Simulation summary

## GeBiInTe4 (I-4m2)
PET-OMAD-S (machine-learned potential) results
volume: 30.7 Å³/atom

## O₆PbSrTi₂ (Amm2)
revPBE results
volume: 13.0 Å³/atom

## HgSe₆Zn₅ (Pm), (001)-plane biaxial strain: +2%
Stillinger-Weber (force field) results
volume: 24.1 Å³/atom

## NiCu3 (R-3m)
PBE results
volume: 11.6 Å³/atom

## Cr₂MoSi₆ (C222)
PET-OMat-S (machine-learned potential) results
volume: 12.5 Å³/atom

## PTm (Fm3̄m)
r2SCAN+D4 results
remark: not the ground state
volume: 21.9 Å³/atom

## tetragonal InLiO₂, (001)-plane biaxial strain: -3.6%
PBE+D3 results
volume: 11.3 Å³/atom

## CO₂ (C2/c)
PET-OMat-S (machine-learned potential) results
volume: 7.2 Å³/atom
experiment: CO2 (Pa-3): volume = 14.82 Å³/atom (150 K, diffraction)